Co2PI (space group P-6m2) by PW91 -> atomic volume 16 Å³ per atom
ordered Al0.75In0.25As (space group P-43m) by GFN1-xTB (tight binding) -> atomic volume 23 Å³ per atom
Eu2SnP2 (space group Ibam) by PBE+U -> calculated gap between occupied and unoccupied bands at the sampled k-points (may overestimate the band gap, reported as 0 below 0.1 eV) 0.00 eV
R8 Si (space group R-3) by DFT-r2SCAN -> atomic volume 18 Å³ per atom; vs experimental value: Si (Fd-3m): volume = 20.02 Å³/atom (diffraction)
Pb3CdS4 (space group R-3m) by SevenNet-0 (machine-learned potential) -> atomic volume 25 Å³ per atom
NbSi5C6 (space group P3m1) by r²SCAN+rVV10 -> average DOS within approximately ±0.4 eV of the Fermi level 0.212 states/eV per atom
ordered Ge0.375Sn0.375Si0.25 (space group Cm), at 3 gigapascals by SCAN -> calculated band gap E_g 0.0 eV
Al4PAs2Sb (space group Cm) by DFT-PBE (remark: doubtful) -> direction-averaged optical dielectric constant 9.909, static refractive index n(0) averaged over directions 3.148
Sn2GeC (space group P-4m2), -2% biaxial strain in the (001) plane by rSCAN -> average DOS within approximately ±0.2 eV of the Fermi level 0.128 states/eV per atom
ordered Sn0.1Si0.4Ge0.5 (space group Cm), +0.75% [010] uniaxial strain by GFN1-xTB (tight binding) -> strain energy 0.372 meV atom⁻¹, uniaxial stress (+ tensile, − compressive) 0.680 GPa
AlTaO4 (aluminium tantalate) (space group C2/m) by DFT-PBEsol -> formation energy per atom -3.0 eV atom⁻¹
MgO (magnesia) (space group Fm-3m), at 1.5 gigapascals by DFT-r2SCAN -> calculated direct gap E_g,dir 5.813 eV; vs experimental value: MgO (rocksalt, Fm-3m) at ambient pressure: band gap = 7.5 eV (direct)